With CHGNet 0.3.0 (machine-learned potential), we obtain for Ta₂WTiO₈ (space group Pm, No. 6) (remark: doubtful: it relaxed to a cell whose proportions differ from the given one's by over 8%) an average volume per atom of 12.1 Å³/atom.

With PBEsol, we obtain for RuCoNiAl6 (space group P-3m1) (+1% biaxial strain in the (0001) plane) an average volume per atom of 15.5 Å³/atom.

Calculations on ScAl₃N₄ (space group Cm, No. 8) with PET-OMAD-S (machine-learned potential) yield an average volume per atom of 11.3 Å³/atom.

Calculations on GaY₅N₆ (space group Amm2, No. 38) with r2SCAN yield an average volume per atom of 16.2 Å³/atom.

Calculations on BiRu2AsO6 (space group R3) (-0.5% biaxial strain in the (0001) plane) with MACE-MPA-0 (machine-learned potential) (remark: doubtful: it relaxed to a cell whose proportions differ from the given one's by over 8%) yield an average volume per atom of 12.7 Å³/atom.

Calculations on InGaN2 (space group R3m) with r2SCAN yield an average volume per atom of 13.5 Å³/atom.

With PET-MAD-S 1.6+D3(BJ) (machine-learned potential), we obtain for WMoS₂Se₂ (space group P6̄m2, No. 187) an average volume per atom of 19.2 Å³/atom.

With PBEsol, we obtain for TiMoCo4 (space group F-43m) an average volume per atom of 11.6 Å³/atom.

With spline MEAM (force field), we obtain for R8 Si (space group R-3) (remark: doubtful: this method may have relaxed the cell to another structure than the given one) an average volume per atom of 17.2 Å³/atom. In experiments on Si (Fd-3m), the volume is 20.02 Å³/atom (300 K, diffraction).

Calculations on InAl₂BP₄ (space group P3m1, No. 156) with optB88-vdW yield an average volume per atom of 20.0 Å³/atom.

With PBE+D3(BJ), we obtain for BiAsTe (space group P3m1, No. 156) an average volume per atom of 28.8 Å³/atom.

With PBE, we obtain for TaVN2 (space group P-6m2) an average volume per atom of 9.9 Å³/atom.

With PBE+U, we obtain for K2CoMnF8 (space group P21/c) an average volume per atom of 14.6 Å³/atom.

Calculations on CrCoNi₂B₄ (space group Pm, No. 6) with SevenNet-l3i5 (machine-learned potential) yield an average volume per atom of 8.2 Å³/atom.

With PBEsol, we obtain for SiGe₅N₈ (space group I4̄, No. 82) an average volume per atom of 11.0 Å³/atom.

Calculations on NiAs-type molybdenum mononitride (biaxial ε_∥ = +1.5%, (112̄0) plane) with r2SCAN yield an average volume per atom of 10.2 Å³/atom. Experimentally, unstrained MoN (P63mc) has a volume of 10.01 Å³/atom (diffraction).

Calculations on SnAsBr (space group P3m1) with rVV10 yield an average volume per atom of 29.3 Å³/atom.

Calculations on BaSrZr₂O₆ (space group Imm2, No. 44) (uniaxial strain ε = -1.2% along [001]) with r2SCAN yield an average volume per atom of 14.4 Å³/atom.

Calculations on LiAgH₂O₂ (space group Pm, No. 6) with PBE yield an average volume per atom of 11.4 Å³/atom.

With PBE+D3(BJ), we obtain for LaAgO₂ (space group R3̄m, No. 166) an average volume per atom of 19.6 Å³/atom.

With SevenNet-0 (machine-learned potential), we obtain for Sc₅AlIn₂N₈ (space group P2, No. 3) (biaxial ε_∥ = -2.25%, (001) plane) an average volume per atom of 11.1 Å³/atom.

Calculations on SrSiN2 (space group P4/nmm) with PBE yield an average volume per atom of 12.9 Å³/atom. In experiments on SrSiN2 (P21/c), the volume is 13.71 Å³/atom (150 K, diffraction).

With LDA, we obtain for As₂SiO₅ (space group Cmc2₁, No. 36) an average volume per atom of 12.0 Å³/atom.

With PBEsol, we obtain for Zr3Si3N8 (space group P-6) an average volume per atom of 13.5 Å³/atom.

Calculations on VWCN (space group R3m, No. 160) with PBE yield an average volume per atom of 9.9 Å³/atom.

With PBE+D3, we obtain for lithium hydroxide (space group P4/nmm, No. 129) an average volume per atom of 8.4 Å³/atom. Experimentally, it has a volume of 9.08 Å³/atom (diffraction).

With r2SCAN, we obtain for Cd₃ZnTe₄ (space group Pm, No. 6) an average volume per atom of 33.5 Å³/atom.

With PBE, we obtain for WMn2Al (space group Fm-3m) an average volume per atom of 12.8 Å³/atom.

Calculations on stannite CZTS (uniaxial strain ε = -0.8% along [001]) with MACE-MPA-0+D3(BJ) (machine-learned potential) yield an average volume per atom of 19.6 Å³/atom. In the lab, unstrained Cu2ZnSnS4 (I-4) shows a volume of 20.02 Å³/atom (293 K, diffraction).

Calculations on NbRuCo₃Cu₃ (space group P4̄m2, No. 115) with PBEsol yield an average volume per atom of 12.0 Å³/atom.

Calculations on La2TiO5 (space group Pnma) (-2% uniaxial strain along [100]) with PBE yield an average volume per atom of 15.6 Å³/atom. As measured, unstrained La2TiO5 (Pnma) has a volume of 15.47 Å³/atom (diffraction).

With r2SCAN, we obtain for AlB2-type lutetium disilicide (biaxial ε_∥ = +0.5%, (0001) plane) an average volume per atom of 18.1 Å³/atom. In experiments on unstrained LuSi2 (P6/mmm), the volume is 16.44 Å³/atom (diffraction).